Calculated properties

Q: What does r2SCAN+rVV10 give for C10H6AgNO2 (C2/c)?
A: The E_f is -0.1 eV/atom.

Q: What does r2SCAN+rVV10 give for Y2MnTe4 (Fd-3m)?
A: The E_f is -1.3 eV/atom.

Q: What does r2SCAN+rVV10 give for C14H16BrNO4 (P21)?
A: The E_f is -0.3 eV/atom.

Q: What does r²SCAN give for ScZrTi2Bi2 (I4mm)?
A: The E_f is -0.4 eV/atom.

Task: estimate the r²SCAN result for Th5Sn3 (P63/mcm).
Answer: E_f -0.6 eV/atom
When Th5Sn3 (P63/mcm) is measured, the formation enthalpy is -510.4 kJ/mol, or -0.6612 eV/atom (298 K, direct synthesis calorimetry).

Task: estimate the r²SCAN result for Ag2Au7Ge2 (Immm).
Answer: E_f 0.1 eV/atom

Task: estimate the r²SCAN result for Nb2IrSi2 (C2/m).
Answer: E_f -0.7 eV/atom

Task: estimate the r2SCAN+rVV10 result for Tl4SClF (P21/m).
Answer: E_f -1.0 eV/atom

Task: estimate the r²SCAN result for Sr3Ni2Ge3 (Cmcm).
Answer: E_f -0.5 eV/atom

Q: What does r²SCAN give for Nb2V3Ir (P63/mmc)?
A: The E_f is -0.4 eV/atom.

Task: estimate the r2SCAN+rVV10 result for Rb3AuTe (P21/m).
Answer: E_f -0.8 eV/atom

Task: estimate the r2SCAN+rVV10 result for La2SbTe (R-3m).
Answer: E_f -1.7 eV/atom